Calculated properties

With PBEsol, we obtain for the point defect Pt_{Fe} (site 1 of 3) in Co3Fe3Mn in Fmm2, no. 42 (Pt doping level: 8.33%) a unit-cell parameter a of 2.788 Å, a unit-cell parameter b of 3.993 Å, a unit-cell edge length c of 27.71 Å, an average of the 8 shortest interatomic distances from the doping site of 2.496 Å and a lattice volume change on a per-atom basis of 1.676 %.
Calculations on C40 Ge2Ta with r²SCAN yield an incompressibility of 164 GPa.
Calculations on the point defect Sn_{Ge} (site 2 of 3) in Ge4LaRh2Y in C2/m, no. 12 (site fraction 1/16) with r²SCAN yield a unit-cell parameter b of 8.965 Å, a unit-cell edge length c of 4.380 Å, an average of the 3 shortest interatomic distances from the doping site of 2.647 Å and a lattice volume change on a per-atom basis of 1.428 %.
Calculations on a (110)-oriented surface of Hf4MoPd in P4/mmm, no. 123 (film thickness 9.4 Å) with HSE06 yield an electronic density of states near the Fermi level (within about 0.2 eV) of 0.912 states/eV per atom.
With r²SCAN, we obtain for a (100)-oriented surface of As2BaIrMn in I-4m2, no. 119 (film thickness 3.9 Å) (remark: not the ground state) a theoretical energy gap of 0.00 eV.
Calculations on V2HfMoO8 in Cmm2 with r2SCAN-L yield an electronic density of states near the Fermi level (within about 0.4 eV) of 0.402 states/eV per atom, a spin polarisation near the Fermi level of 48.41 % and a highest spin moment of any atom of 1.269 Bohr magnetons.
With PBEsol, we obtain for the (11-20) surface of Sc3S2 in R-3m (7.1 Å film) a workfunction of 3.18 eV.
With r²SCAN, we obtain for ClIK2 in P4/mmm, no. 123 a volume per atom of 38.7 A^3/atom.
With DD-r2SCANH, we obtain for the point defect S_{O} in CdO6Rb2Se2 in R-3m, no. 166 (site fraction 1/24) a theoretical widest DOS gap near the Fermi level EF of 6.729 eV and a theoretical ε(lowest unoccupied) − ε(highest occupied) of 6.729 eV. In experiments on undoped CdO6Rb2Se2 (R-3m), the band gap is 4.75 eV (powder, UV-vis diffuse reflectance).
Calculations on the (100) surface of In4GaP4As in Imm2 (4.1 Å film) with HSEsol yield a theoretical smallest valence-to-conduction band gap at the same k-point of 1.965 eV.
With r2SCAN+D3(BJ)-ATM, we obtain for AlN6Sc5 in P-3m1, no. 164 a theoretical widest DOS gap near the Fermi level EF of 0.473 eV and a theoretical ε(lowest unoccupied) − ε(highest occupied) of 0.473 eV.
With LDA, we obtain for Ge substituting for Al (next to 4 Pt) in Pt2CuAl3 in P-4m2 (1 in 12) (remark: doubtful: it includes the strain energy of another functional's geometry) a substitutional energy of 0.77 eV.
Calculations on BaCo2Ga4Mg2Sr in P4/mmm, no. 123 with PBEsol yield a volume per atom of 20.6 A^3/atom.
Calculations on the neutral point defect V_{Ni} (site 1 of 2) in FeNi6Pd in P-6m2, no. 187 (pure-element reservoirs, 24-atom supercell) with PET-OMat-S (machine-learned potential) yield an E_f of 1.30 eV.
Calculations on the point defect Sn_{In} (4-fold site) in In4MgMnS8 in R3m, no. 160 (site fraction 1/8) with HISS (remark: not the ground state) yield an electronic density of states near the Fermi level (within about 0.4 eV) of 0.051 states/eV per atom, a spin polarisation near the Fermi level of -19.31 %, a net spin magnetic moment per cell of 9.528 Bohr magnetons and a highest spin moment of any atom of 4.614 Bohr magnetons.
Calculations on a (010)-oriented surface of Hf2N2O in P2_1/m, no. 11 (film thickness 6.8 Å) with BEEF-vdW yield an electron affinity of 2.67 eV.